{"formula": "WSSe", "sg": "R3m, rhombohedral", "observed": "WSSe (R3m): optical gap = 1.84 eV (film, 1 layer, photoluminescence band centre)", "xc": "rVV10", "computed band-gap energy [eV]": 0.78}
{"formula": "SnGeSi₆", "sg": "Cm, monoclinic", "case": "-0.8% (010) biaxial strain", "xc": "GGA-PBE", "lattice constant a [Å]": 13.15, "unit-cell edge length b [Å]": 4.013, "lattice parameter c [Å]": 6.869, "mass density [g/cm3]": 3.349, "mean nearest-neighbour distance [Å]": 2.392, "minimum first-shell distance around Ge [Å]": 2.377}
{"formula": "Ni₆Al₇In₂", "sg": "R3, rhombohedral", "xc": "GGA-PBE", "lattice constant a [Å]": 7.112, "lattice parameter c [Å]": 15.22, "mass density [g/cm3]": 5.757, "mean nearest-neighbour distance [Å]": 2.461, "minimum first-shell distance around Ni [Å]": 2.431, "longest Ni–neighbour distance in the first coordination sphere [Å]": 2.834}
{"formula": "Ge₅SiN₈", "sg": "Pm, monoclinic", "case": "sheared by +3.6% between the [010] and [001] axes", "xc": "CHGNet 0.3.0 (machine-learned potential)", "energy relative to the unstrained structure [meV per atom]": 1.468, "τ_shear [GPa]": 1.060}
{"formula": "sodium antimonite", "sg": "P4mm, tetragonal", "case": "+2% (110) biaxial strain", "xc": "GGA-PBEsol", "remark": "without LO-TO splitting", "highest optical phonon frequency at Γ [cm⁻¹]": 424}
{"formula": "Mg₂STe", "sg": "P3m1, trigonal", "case": "-2.4% (112̄0) biaxial strain", "xc": "PET-OMAD-S (machine-learned potential)", "minimum optical phonon frequency ω_min at the Γ point (imaginary modes negative) [cm⁻¹]": 56.75}
{"formula": "CuAu-I ordered InGaAs₂", "sg": "P4̄m2, tetragonal", "case": "-0.75% (001) biaxial strain", "xc": "GGA-PBE", "perpendicular strain ε_⊥ along the (001) normal [%]": 0.723}
{"formula": "Ge₅SSe₂Te₂", "sg": "P1, triclinic", "xc": "WC", "remark": "doubtful: the gap is so narrow that the bands may be crossed or inverted", "computed band-gap energy [eV]": 0.14}
{"formula": "ScN", "sg": "P-6m2", "observed": "ScN (Fm-3m): volume = 11.46 Å³/atom (diffraction)", "xc": "GGA-PBEsol", "mean atomic volume [Å^3/atom]": 11.5}
{"formula": "InGaN₂", "sg": "P3m1, trigonal", "case": "+1.5% (112̄0) biaxial strain", "observed": "In0.5Ga0.5N (alloy, wurtzite, P63mc): band gap = 1.75 eV (film, 295 K, optical absorption)", "xc": "GGA-PBE", "remark": "doubtful: the gap is so narrow that the bands may be crossed or inverted", "computed E_g (direct) [eV]": 0.026}
{"formula": "bismuth oxide", "sg": "Fd3̄m, cubic", "observed": "Bi2O3 (α, monoclinic, P21/c): band gap = 2.8 eV", "xc": "HSE06@PBE", "computed band-gap energy [eV]": 3.89}
{"formula": "indium arsenide", "sg": "Pa3̄, cubic", "observed": "InAs (F-43m): longitudinal speed of sound = 4.35 km/s, transverse speed of sound = 2.35 km/s; InAs (sphalerite, F-43m): Vickers hardness = 3.3 GPa; InAs (zincblende, F-43m): Debye temperature = 250.9 K (0 K, calorimetric)", "xc": "RPBE", "H_V (empirical estimate) [GPa]": 3.581, "longitudinal acoustic velocity (polycrystalline average) [km s⁻¹]": 3.691, "transverse wave speed c_T in a polycrystalline solid [km s⁻¹]": 2.072, "Debye characteristic temperature from elastic data [K]": 224.7}
{"formula": "ZrTiMo₄N₆", "sg": "P3̄m1, trigonal", "xc": "PET-OMAD-S (machine-learned potential)", "remark": "without LO-TO splitting", "highest optical phonon frequency at Γ [cm⁻¹]": 956}
{"formula": "zirconium disulfide", "case": "2D form, constrained to the SnS₂ lattice", "xc": "HSE06@PBE", "computed E_g (direct) [eV]": 2.902}
{"formula": "VNiSi", "sg": "F4̄3m, cubic", "xc": "GGA-PBEsol", "DOS near E_F (about ±0.2 eV) [states/eV per atom]": 1.345, "mean Fermi velocity ⟨v_F⟩ [10⁵ m/s]": 1.307, "near-E_F spin polarization [%]": 84.97, "largest on-site spin moment [Bohr magnetons]": 0.760}
{"formula": "zinc-blende niobium nitride", "sg": "F4̄3m, cubic", "observed": "NbN (hexagonal epsilon-NbN, P63/mmc): bulk modulus = 373.3 GPa (ceramic, 300 K, ultrasonic interferometry)", "xc": "GGA-PBE", "bulk modulus B [GPa]": 227}